DD-r2SCANH with spin-orbit coupling predicts that ScAsO3 (R-3) has a calculated energy gap of 5.28 eV.
HSE06 predicts that Mo3Y2N6 (#193) has a calculated energy gap of 0.58 eV.
HSE06 gives Sr7BeMn16F48 (Cm) an energy above the convex hull of competing phases of 51 meV atom⁻¹.
HSE06 gives GeSi7 (P21) a calculated energy gap of 1.48 eV.
r2SCAN+rVV10 gives GaLaTe2 (#11) a mass density of 6.56 g/cm3, an energy above the convex hull of competing phases of 23 meV atom⁻¹ and a cohesion energy of 4.33 eV per atom.
r2SCAN predicts that the H interstitial in PtLu2Si3 (#191) has an Eb of one added H atom of 0.01 eV, a ΔV on adding one H atom of 1.8 Å^3 and a net spin moment change of the simulation cell after inserting one hydrogen atom of 0.00 μB.
HSE06 predicts that B-tantalum pentoxide has a calculated direct gap Eg^dir of 4.92 eV and a calculated E_gap with SO coupling of 4.68 eV. Experimentally, Ta2O5 (Amm2) has a band gap of 4.0 eV (powder, diffuse reflectance). Experimentally, Ta2O5 (phase not stated) has a band gap of 4.0 eV (approximate).
r2SCAN predicts that La31SnO32Se8S16 (Cmm2) has a magnetization M of 0.00 μB per atom.